DFT results

crystal & space group & case & theory & remark & cell volume per atom [A^3/atom] & lab value \\
\hline
carbon dioxide & P42/mnm, #136 & initialized in the P42/mnm phase & SCAN+rVV10 & - & 12.9 & CO2 (Pa-3): volume 14.82 Å³/atom (150 K, diffraction) \\
CaZnTi4O8 & Amm2, #38 & - & HSE06 & - & 10.2 & - \\
Al8As3Sb5 & R3m, #160 & pressurized to 2 GPa & PET-MAD-S 1.6 (machine-learned potential) & - & 26.1 & - \\
RbKCdO2 & I4mm, #107 & - & PBEsol & - & 22.6 & - \\
YMnPtP2 & I-4m2, #119 & - & SCAN+rVV10 & - & 14.8 & - \\
In4SiS4 & Cc, #9 & - & PET-OMat-S (machine-learned potential) & doubtful: it relaxed to a cell whose proportions differ from the given one's by over 8% & 27.6 & - \\
CoPd2PtTe6 & R-3 & at 1.5 GPa & HSE12s & - & 22.4 & - \\
WMn2Al & P4/mmm, #123 & - & LDA & doubtful & 12.2 & - \\
SnSeHBr & R3m & - & vdW-DF2 & - & 23.2 & - \\
strontium tin oxide & Imma, #74 & under biaxial strain of +2% in the (100) plane & SevenNet-l3i5 (machine-learned potential) & - & 14.2 & unstrained SrSnO3 (Pnma): volume 13.07 Å³/atom (diffraction) \\
ilmenite-type zinc metagermanate & R-3, #148 & under biaxial strain of -2.25% in the (11-20) plane & r2SCAN & - & 9.6 & - \\
Sc5SbBi4 & I4/m, #87 & - & PBEsol & - & 25.9 & - \\
CuHg2AlTe4 & Pmn21, #31 & under uniaxial strain of -2% in the [100] direction & r2SCAN & - & 30.9 & - \\
AlAgF6 & R-3, #148 & - & PBEsol & - & 12.0 & - \\
BaIr2Tl5 & Immm, #71 & pressurized to 4.5 GPa & r2SCAN & - & 24.4 & - \\
hexagonal chromium heminitride & - & under uniaxial strain of +1% in the [1-100] direction & r2SCAN & - & 9.6 & unstrained Cr2N (P-31m): volume 9.97 Å³/atom (diffraction) \\
ZrRhAl5 & P4/mmm, #123 & - & LDA & - & 16.4 & - \\
BaPdO3 & P63/mmc, #194 & - & WC & - & 14.6 & - \\
Ta2Nb3 & I4/mmm, #139 & - & LDA & - & 17.2 & - \\
BaCaZrTiO6 & P4mm, #99 & - & AM05 & - & 13.6 & - \\
Ba6MoWO12 & R-3, #148 & under biaxial strain of +2% in the (10-10) plane & r2SCAN & - & 18.8 & - \\
Ni5In2 & Cccm, #66 & - & HSE06 & - & 13.3 & - \\
Cu4I3Cl & P-43m & -1% biaxial strain in the (001) plane & GFN1-xTB (tight binding) & - & 27.2 & - \\
CsAg3F6 & Cmmm, #65 & - & SOGGA & - & 17.2 & - \\
C8H6F3NO & P-1, #2 & pressurized to 1.5 GPa & PET-OMat-S+D3(BJ) (machine-learned potential) & - & 9.0 & C8H6F3NO (P-1) at ambient pressure: volume 10.30 Å³/atom (150 K, diffraction) \\
SrPt2AlGe & P4/nmm, #129 & - & PBEsol & - & 19.3 & - \\
α-sodium azide & - & - & vdW-DF3-opt1 & - & 13.7 & - \\
KIrTe2 & P-3m1 & - & Hartree-Fock+SOC & - & 30.5 & - \\
MgPtNiIn & F-43m, #216 & pressurized to 6 GPa & PBEsol & - & 14.8 & - \\
MnFe2Pb3 & Cmmm, #65 & - & BEEF-vdW & - & 21.5 & - \\
Sr2Pd2Al & Fdd2, #43 & - & rev-vdW-DF2 & - & 24.6 & volume 24.52 Å³/atom (293 K, diffraction) \\
Ti3NbMn4 & Fmmm, #69 & - & PET-OMat-S (machine-learned potential) & - & 13.6 & - \\